Computed values

formula  symmetry  system  theory  remark  result  expt.
C12H16CdN2S8  C2/m  +0.8% biaxial strain in the (010) plane  HSE06+D3(BJ)  -  CBM effective mass 1.68 m0  -
CaZnGe  P63/mmc  -  DFT-PBEsol  -  E_form -0.56 eV/atom  -
C10H12N2  Cc  under 2 GPa  r²SCAN+D3(BJ)  without LO-TO splitting  highest Γ-point phonon frequency 3203 cm^-1  -
BaSrCuAsO  Pm  ordered, space group Pm, 64% unlike pairs  DFT-HSE06  -  V/N 23.1 Å³ per atom  -
CH8N4O4Se  P-1  -  vdW-DF2  -  computed smallest valence-to-conduction band gap at the same k-point 4.207 eV  -
MgAgInTe3  Cm  -  PET-MAD-S 1.6 (machine-learned potential)  -  V/N 33.9 Å³ per atom  -
HfTe5  Cmcm  -  r²SCAN+D3(BJ)  -  unit-cell edge length a 3.992 Å; unit-cell edge length b 14.72 Å; c lattice constant 13.66 Å; ρ_calc 6.754 g/cm^3; ⟨d_NN⟩ 2.882 Å; d_min(Te–first shell) 2.758 Å  a = 3.971, b = 14.499, c = 13.729 Å (295 K, powder diffraction, on the paper's own axes), density = 6.858 g/cm³ (X-ray lattice constants)
ordered TiTe0.5Se0.5  P-6m2  -  DFT-r2SCAN  -  V/N 19.2 Å³ per atom  -